DFT results

Compound	Symmetry	Case	lab value	Theory	Remark	Result
ZrNiSi₂	Pmc2₁	-	-	PBEsol	-	mean atomic volume 14.7 Å³ per atom
Hf₃NbO₈	Amm2	-	-	WC	-	mean atomic volume 10.8 Å³ per atom
Mg₂GaVP₄	I4̄	+2% equibiaxial strain in (100)	-	optB88-vdW	-	strain energy per atom 3.712 meV/atom; average in-plane normal stress (+ tensile, − compressive) 1.317 GPa
NiAs₂	C2/c	-	NiAs2 (β, rammelsbergite, marcasite type, Pnnm): band gap 0.05 eV (ceramic, approximate thermal gap from 400-500 K data, sintered sample, resistivity versus temperature)	GW (G0W0 from PBE)	doubtful: the k-points may have missed a band edge, or a crossing of bands	calculated smallest direct gap 0.731 eV
ZnSnO₂	P4mm	-	-	rev-vdW-DF2	-	ρ_calc 5.197 g/cm3; average distance from each atom to its closest neighbor 2.072 Å; a-axis length 3.882 Å; cell length c 4.581 Å; mean bond length between the Zn site and its 4 nearest neighbours 2.017 Å
4H-Ge	P63/mmc	+1.5% biaxial strain in the (10-10) plane	unstrained Ge (Fd-3m): volume 22.64 Å³/atom (298 K, diffraction)	MACE-MPA-0 (machine-learned potential)	-	mean atomic volume 24.0 Å³ per atom
InF3	R-3c	-	volume 15.19 Å³/atom (diffraction)	PET-OMat-S (machine-learned potential)	-	mean atomic volume 16.2 Å³ per atom
InGaNSb	Pm	-	-	PET-OMat-S (machine-learned potential)	-	minimum optical phonon frequency ω_min at the Γ point (imaginary modes negative) 31.90 cm⁻¹